First-principles data

Q: What does SevenNet-0 (machine-learned potential) give for orthorhombic Sb₂Te₃ [Fdd2]?
A: The arithmetic mean of the Voigt and Reuss shear moduli is 4.19 GPa, the Hill Young's modulus EH is 11.54 GPa, the ν (Hill average) is 0.378, the longitudinal sound speed in the polycrystalline material is 1.918 km/s, the polycrystalline shear wave velocity is 0.849 km/s and the Debye temperature from elastic constants is 86.55 K.
Experimentally, Sb2Te3 (R-3m) has a shear modulus of 18 GPa (polycrystal, 300 K, resonant ultrasound), a Young's modulus of 45 GPa (polycrystal, 300 K, resonant ultrasound), a longitudinal speed of sound of 2900 m/s (bulk reference value), a transverse speed of sound of 1.75 km/s (polycrystal, 300 K, resonant ultrasound) and a Debye temperature of 160 K.

Task: estimate the PET-MAD-S 1.6 (machine-learned potential) result for orthorhombic TaVGe₂Si₂ [Amm2].
Answer: arithmetic mean of the Voigt and Reuss shear moduli 120.8 GPa, Hill Young's modulus EH 286.7 GPa, ν (Hill average) 0.186, longitudinal sound speed in the polycrystalline material 6.126 km/s, polycrystalline shear wave velocity 3.804 km/s and Debye temperature from elastic constants 513.6 K

Task: estimate the SevenNet-0 (machine-learned potential) result for TiPtAl5 [P4/mmm].
Answer: arithmetic mean of the Voigt and Reuss shear moduli 19.01 GPa, Hill Young's modulus EH 53.91 GPa, elastic constant C11 150.7 GPa, elastic constant C12 72.45 GPa, elastic constant C13 100.2 GPa and elastic constant C33 137.9 GPa

Q: What does PET-OMat-S (machine-learned potential) give for tetragonal Ti₆Mn₄FeRu [I4/mmm]?
A: The arithmetic mean of the Voigt and Reuss shear moduli is 66.53 GPa, the Hill Young's modulus EH is 176.3 GPa, the highest Γ-point phonon frequency of the simulation cell is 309.1 cm-1, the E_mix (ref. Ti₃Mn₂Fe and Ti₃Mn₂Ru, both P4/mmm) is 3.293 meV atom⁻¹, the ν (Hill average) is 0.325 and the longitudinal sound speed in the polycrystalline material is 6.132 km/s.

Task: estimate the PET-OMAD-S (machine-learned potential) result for tetragonal TiCuAl₂ [P4/mmm].
Answer: arithmetic mean of the Voigt and Reuss shear moduli 65.02 GPa, Hill Young's modulus EH 164.0 GPa, elastic constant C11 180.1 GPa, elastic constant C12 77.31 GPa, elastic constant C13 86.20 GPa and elastic constant C33 170.8 GPa

Task: estimate the MACE-MPA-0+D3(BJ) (machine-learned potential) result for monoclinic Ca₂Li₂HfSe₅ [C2/m].
Answer: arithmetic mean of the Voigt and Reuss shear moduli 29.08 GPa, Hill Young's modulus EH 72.84 GPa, highest Γ-point phonon frequency of the simulation cell 450.9 cm-1, ν (Hill average) 0.252, longitudinal sound speed in the polycrystalline material 4.163 km/s and polycrystalline shear wave velocity 2.396 km/s

Q: What does PET-OMat-S (machine-learned potential) give for orthorhombic NbWMo₂Si₈ [Pmmm]?
A: The arithmetic mean of the Voigt and Reuss shear moduli is 155.4 GPa, the Hill Young's modulus EH is 369.2 GPa, the ν (Hill average) is 0.188, the longitudinal sound speed in the polycrystalline material is 7.654 km/s, the polycrystalline shear wave velocity is 4.745 km/s and the Debye temperature from elastic constants is 647.8 K.

Task: estimate the MACE-MPA-0 (machine-learned potential) result for tetragonal Y₃CuNi₂ [P4/mmm].
Answer: arithmetic mean of the Voigt and Reuss shear moduli 29.20 GPa, Hill Young's modulus EH 77.56 GPa, elastic constant C11 123.3 GPa, elastic constant C12 48.77 GPa, elastic constant C13 50.80 GPa and elastic constant C33 128.8 GPa

Q: What does PET-OMAD-S (machine-learned potential) give for WMoRu2 [I4/mmm]?
A: The arithmetic mean of the Voigt and Reuss shear moduli is 105.4 GPa, the Hill Young's modulus EH is 283.1 GPa, the elastic constant C11 is 379.4 GPa, the elastic constant C12 is 259.1 GPa, the elastic constant C13 is 259.1 GPa and the elastic constant C33 is 402.0 GPa.

Task: estimate the GGA-PBEsol result for CaIn2P2 [R-3m].
Answer: arithmetic mean of the Voigt and Reuss shear moduli 36.63 GPa, Hill Young's modulus EH 91.04 GPa, elastic constant C11 117.2 GPa, elastic constant C12 28.74 GPa and elastic constant C13 32.96 GPa

Q: What does r2SCAN meta-GGA give for rhombohedral Mg₄SiGe [R3̄m]?
A: The arithmetic mean of the Voigt and Reuss shear moduli is 50.96 GPa, the Hill Young's modulus EH is 118.2 GPa, the elastic constant C11 is 125.7 GPa, the elastic constant C12 is 23.80 GPa and the elastic constant C13 is 24.41 GPa.

Q: What does MACE-MPA-0 (machine-learned potential) give for monoclinic CsRbThGeS₄ [P2/m]?
A: The arithmetic mean of the Voigt and Reuss shear moduli is 19.35 GPa, the Hill Young's modulus EH is 49.38 GPa, the ν (Hill average) is 0.276, the longitudinal sound speed in the polycrystalline material is 3.726 km/s, the polycrystalline shear wave velocity is 2.072 km/s and the Debye temperature from elastic constants is 221.1 K.